First-principles data

r2SCAN meta-GGA gives Pb2SnO4 (P42/mbc) a shear modulus of 15.1 GPa, a Young's modulus of 41.6 GPa, a Poisson ratio of 0.38, a density of 8.06 g/cm³, a hydrostatic bulk modulus of 56.8 GPa and a universal anisotropy index of 19. As measured, Pb2SnO4 (orthorhombic ambient phase, Pbam) has a bulk modulus of 36 GPa (high-pressure powder X-ray diffraction).
r2SCAN+rVV10 gives Rb₂S₅ (rubidium sulfide) (P2₁2₁2₁, no. 19) a shear modulus of 8.4 GPa, a Young's modulus of 21.4 GPa, a Poisson ratio of 0.28, a density of 2.83 g/cm³, a hydrostatic bulk modulus of 16.2 GPa and a universal anisotropy index of 0.26. In experiments on it, the density is 2.618 g/cm³ (orthorhombic).
r2SCAN+U gives MgFeSiO4 (Pnma) a shear modulus of 59.1 GPa, a Young's modulus of 155 GPa, a Poisson ratio of 0.31, a density of 3.81 g/cm³, a hydrostatic bulk modulus of 134 GPa and a universal anisotropy index of 1.1.
r2SCAN meta-GGA gives La2MnPt3Ga4 (P-4m2) a shear modulus of 30.3 GPa, a Young's modulus of 83.3 GPa, a Poisson ratio of 0.38, a density of 10.1 g/cm³, a hydrostatic bulk modulus of 113 GPa and a universal anisotropy index of 0.61.
r2SCAN meta-GGA predicts that CaCu₂O₂ (calcium copper oxide) (I4₁/amd, no. 141) has a shear modulus of 30.9 GPa, a Young's modulus of 83.4 GPa, a Poisson ratio of 0.35, a density of 5.07 g/cm³, a hydrostatic bulk modulus of 78.4 GPa and a universal anisotropy index of 0.97.
r2SCAN meta-GGA gives V6NiSb (Pm-3) a shear modulus of 89.9 GPa, a Young's modulus of 233 GPa, a Poisson ratio of 0.29, a density of 7.32 g/cm³, a hydrostatic bulk modulus of 189 GPa and a universal anisotropy index of 0.15.
r2SCAN+rVV10 predicts that VSbSe₄ (C2/m, no. 12) has a shear modulus of 21.0 GPa, a Young's modulus of 52.6 GPa, a Poisson ratio of 0.25, a density of 5.55 g/cm³, a hydrostatic bulk modulus of 27.4 GPa and a universal anisotropy index of 5.3.
r2SCAN meta-GGA predicts that intermetallic MoPd₅Au₂ (I4/mmm, no. 139) has a shear modulus of 62.9 GPa, a Young's modulus of 169 GPa, a Poisson ratio of 0.35, a density of 13.6 g/cm³, a hydrostatic bulk modulus of 186 GPa and a universal anisotropy index of 0.41.